DFT results

r2SCAN run on CoTeO3 in Pnma, (001) surface finished: surface energy = 0.32 J/m²
r2SCAN run on LiPd2Al in Fm-3m finished: magnetic moment = 0.00 μB per atom
r2SCAN run on Fe2Co3Al in P-3m1, (10-12) slab, slab: large finished: adsorption energy of C by r2SCAN = 1.777 eV, adsorption energy of CH3 by r2SCAN = 0.19 eV, adsorption energy of C less that of CH3 by r2SCAN = 1.59 eV
r2SCAN run on CeIn2Bi in P4/mmm, (212) slab finished: work function = 3.49 eV
r2SCAN run on Sc2Cu2In in P4/mbm, (001) slab finished: surface energy = 1.54 J/m²
r2SCAN+rVV10 run on TaVB4 in P6/mmm finished: shear modulus = 229 GPa, Young's modulus = 541 GPa
r2SCAN run on Hf4GaN2 in P6_3/mmc, (10-10) slab finished: surface energy = 1.86 J/m²
r2SCAN run on SrRh6Si3As in P-6m2 finished: calculated band gap = 0.00 eV
r2SCAN+U run on CaV3O8 in C2/m, (101) slab finished: surface energy = 0.46 J/m²
r2SCAN run on NiRu63 in Fmm2 finished: formation energy = 0.01 eV per atom
HSE06 run on orthorhombic InS in Pnnm finished: calculated least direct gap = 2.42 eV; vs measured: smallest direct gap 2.58 eV (orthorhombic, single crystal, 10 K, optical absorption)
r2SCANh run on Cu16Zn8ZrSi7S32 in Cm finished: calculated band gap with spin-orbit coupling = 2.40 eV, density = 4.06 g/cm³, energy above competing phases = 15 meV/atom
r2SCAN run on Y3Ni4Si4 in Immm finished: bulk modulus = 128 GPa
HSE06 run on zinc-blende CdSe in F-43m finished: volume = 29.0 Å³ per atom; vs measured: CdSe (P63mc): volume 28.05 Å³/atom (diffraction)
HSE06 run on MgHfN2 in I4_1/amd finished: volume = 11.2 Å³ per atom
r2SCAN run on Ta4GeB in P4/mcc, (112) slab finished: work function = 3.86 eV
G₀W₀@r2SCAN (with r2SCAN's spin-orbit coupling added) run on CdBeSe2 in I-42d finished: calculated least direct gap by G0W0 with spin-orbit coupling = 3.14 eV, calculated excess of the least direct gap over the band gap by G0W0 with spin-orbit coupling = 0.00 eV
r2SCAN run on Ta6Zn7 in R-3m, (11-20) surface finished: work function = 4.67 eV
r2SCAN run on Hf5Al2C3 in R-3m, interstitial Br finished: change of the cell's net moment with one Br atom added = 0.00 μB
r2SCAN+rVV10 run on Rh4Ge5 in P-4c2 finished: volume = 15.8 Å³ per atom
r2SCAN run on BaLaGaO4 in P2_12_12_1 finished: formation energy = -2.99 eV per atom
r2SCAN run on KHC5O4S2 in P2_1/c finished: shear modulus = 6 GPa, Young's modulus = 16 GPa
r2SCAN run on BNGS in P321 finished: density = 5.03 g/cm³, energy above competing phases = -14 meV/atom, cohesive energy = 5.93 eV/atom
r2SCAN run on rhombohedral gadolinium oxyfluoride finished: bulk modulus = 140 GPa